Computed values

Li₂Ba₂BeAs₄ [Ibam] was studied in r²SCAN+rVV10, where its volume per atom equals 22.4 Å³ per atom.
CsLuI₄ [I4₁/a] was studied in HSEsol, where its computed smallest valence-to-conduction band separation at the same k-point equals 4.94 eV, its mass density equals 4.45 g/cm^3 and its decomposition energy ΔEd (compound minus competing phases) equals 117 meV/atom.
GdBrCl [R3m] was studied in r²SCAN+rVV10, where its decomposition energy ΔEd (compound minus competing phases) equals 4 meV/atom.
KIrSn4 [I4/mcm] was studied in r2SCAN meta-GGA, where its mass density equals 6.69 g/cm^3, its decomposition energy ΔEd (compound minus competing phases) equals 50 meV/atom, its atomisation energy per atom equals 3.73 eV per atom and its density of states at the Fermi energy equals 0.13 per eV per atom.
Co₂NiGe₂ [P-6m2] was studied in r2SCAN meta-GGA, where its volume per atom equals 12.9 Å³ per atom.
Within HSE06 hybrid DFT, ScCrO₃ [R3c] is found to have a computed smallest valence-to-conduction band separation at the same k-point of 4.62 eV.
Within r2SCAN meta-GGA, Lu3C4 [P4/mmm] is found to have a volume per atom of 13.6 Å³ per atom.
Within HSE06 hybrid DFT, ZrOTe [R-3m] is found to have a computed smallest valence-to-conduction band separation at the same k-point of 0.84 eV.
When UAsS (P4/nmm) is measured, the ordered moment is 1.24 μB (for U, by neutron scattering) and the saturation moment per atom is 0.39 μB (4.2 K, spontaneous moment from easy-axis magnetisation). Within r²SCAN+rVV10, UAsS [P4/nmm] (remark: the magnetic order is undecided) is found to have a largest local moment of 2.36 μ_B, a μ0M of 0.49 T, a spin polarization ratio at the Fermi energy (absolute value) of 71 % and an E(lowest non-FM order) − E(FM) of 1 meV per magnetic atom.
Within DFT (PBEsol), Ti₂Ta₅Ga₃C₄ [Pmma] is found to have a formation enthalpy of -0.71 eV per atom.
Within r2SCAN meta-GGA, Ba₃Si₄B₄O₁₇ [P-1] is found to have a computed VBM–CBM gap of 5.78 eV.
Tm₄SiC₂ [Cmcm] was studied in r2SCAN meta-GGA, where its mass density equals 9.03 g/cm^3 and its density of states at the Fermi energy equals 0.267 per eV per atom.
Within DFT (PBE), CoMnF₆ [R-3] is found to have a largest local moment of 2.65 μ_B, a μ0M of 0.00 T and an E(lowest non-FM order) − E(FM) of -28 meV per magnetic atom.
Rb2KInF6 [I4/m] was studied in HSE06 hybrid DFT, where its computed VBM–CBM gap equals 7.63 eV.
As measured, MnSb2 (Pnnm) has an ordered moment of 2.7 μB (for Mn, 4 K, powder neutron diffraction). MnSb₂ [Pnnm] was studied in DFT-LDA, where its largest local moment equals 1.02 μ_B, its μ0M equals 0.20 T, its spin polarization ratio at the Fermi energy (absolute value) equals 85 % and its E(lowest non-FM order) − E(FM) equals 11 meV per magnetic atom.
Within r²SCAN+rVV10, BaMnSbAs [Imm2] is found to have a mass density of 5.85 g/cm^3, a decomposition energy ΔEd (compound minus competing phases) of 14 meV/atom and an atomisation energy per atom of 3.83 eV per atom.